formula & space group & case & experiment & functional & remark & result \\
\hline
monoclinic WSb2O7 & No. 7 & - & - & at 0 K, r²SCAN & - & maximum rij^S 17.94 pm/V; clamped (n³r)_max 218.1 pm/V; maximum clamped n³r/ε (ε along the applied field) 9.30 pm/V \\
tetragonal Cs2PbHgI6 (cesium lead mercury iodide) & No. 87 & - & - & r²SCAN, of the electrons alone, at long wavelengths & - & linear birefringence 0.046; index of refraction 2.404 \\
rhombohedral intermetallic Dy2Pt4Ga3 & No. 166 & - & - & r²SCAN & - & enthalpy of formation -0.94 eV atom⁻¹ \\
orthorhombic TiGeTe4 & No. 36 & - & - & HSE & - & calculated minimum vertical gap between the valence and conduction bands 0.86 eV; calculated fundamental gap including spin–orbit effects 0.62 eV \\
gamma-calcium orthogermanate & - & - & - & phonons at Γ and the response to a field (r²SCAN) & - & static relative permittivity supplied to AMSET 7.8; effective polar phonon energy 61 meV \\
Zn2SeCl2 & I-4m2 & - & - & r²SCAN+D4 & - & area-normalized exfoliation energy 10.9 meV/Å^2 \\
rhombohedral potassium calcium iodide & No. 161 & - & - & r²SCAN+rVV10 & - & conduction-band effective mass 1.25 mₑ \\
trigonal LiSc2Cu3P4 (lithium scandium copper phosphide) & No. 156 & - & - & r²SCAN+rVV10 & - & enthalpy of formation -0.83 eV atom⁻¹ \\
SrTlGe & P3m1 & - & - & r²SCAN & - & crystal density 6.92 g/cm^3; energy relative to competing phases 82 meV per atom; energy of cohesion 3.01 eV atom⁻¹; density of states at the Fermi level 0.37 per eV per atom \\
tetragonal CsRb3PtH4 (cesium rubidium platinum hydride) & No. 107 & - & - & r²SCAN+rVV10 & - & enthalpy of formation -0.32 eV atom⁻¹ \\
cubic NaTl2ScF6 (sodium thallium scandium fluoride) & No. 225 & - & - & r²SCAN & - & crystal density 6.22 g/cm^3; energy relative to competing phases -37 meV per atom; energy of cohesion 4.57 eV atom⁻¹ \\
TbSiBO5 & P21/c & - & - & r²SCAN & - & static dielectric constant κ 9.0 \\
orthorhombic cesium phosphate & No. 59 & - & - & r²SCAN & without LO-TO splitting & highest-frequency Γ mode without LO–TO splitting 1022 cm⁻¹ \\
tetragonal CaInN (calcium indium nitride) & No. 129 & wavelength: 633, thickness: 10 & - & r²SCAN+rVV10, for the best-conducting or the mean polarisation & - & lowest plasmon energy for the most conductive or the average polarisation 11.26 eV \\
tetragonal intermetallic YPaPt4 & No. 107 & - & - & r²SCAN & - & room-temperature resistivity 10.7 μΩ·cm \\
monoclinic NdSBr & No. 14 & - & density = 5.1 g/cm³ (monoclinic, X-ray density) & r²SCAN+D4 & - & crystal density 5.01 g/cm^3; energy relative to competing phases -10 meV per atom \\
tetragonal intermetallic Pt2CdGa & No. 123 & - & - & r²SCAN & - & V/N 15.9 A^3/atom \\
tetragonal LaRuSi (lanthanum ruthenium silicide) & No. 109 & - & - & GGA-PBE & - & crystal density 6.83 g/cm^3; energy relative to competing phases 185 meV per atom; energy of cohesion 5.78 eV atom⁻¹; density of states at the Fermi level 1.16 per eV per atom \\
trigonal TlCrSn2Se6 (thallium chromium tin selenide) & No. 162 & - & - & r²SCAN+rVV10 & - & V/N 29.9 A^3/atom \\
FeSi-type ZrSb & - & - & - & r²SCAN+rVV10 & - & enthalpy of formation -0.84 eV atom⁻¹ \\
orthorhombic intermetallic Pd2Al & No. 62 & - & density = 9.339 g/cm³ (X-ray) & r²SCAN & - & crystal density 9.26 g/cm^3; energy relative to competing phases -28 meV per atom; energy of cohesion 4.76 eV atom⁻¹; density of states at the Fermi level 0.37 per eV per atom \\
Ti5ON4 & Immm & - & - & r²SCAN with the coupling to phonons & - & γ (r2SCAN) 25.68 mJ/(mol K²) \\
tetragonal intermetallic ThZn4 & No. 139 & - & volume = 18.91 Å³/atom (diffraction) & r²SCAN+rVV10 & - & V/N 18.2 A^3/atom \\
Fe2Al & P-3m1 & - & - & GGA-PBEsol & - & phonon-limited electrical resistivity at 300 K in the lowest-resistivity direction 7.26 μΩ·cm; average transport spin polarization P (phonon scattering only) 66 %; unsigned mean current spin polarisation with phonon scattering alone 66 %; highest spin polarisation of the phonon-limited conductivity along any direction 72 % \\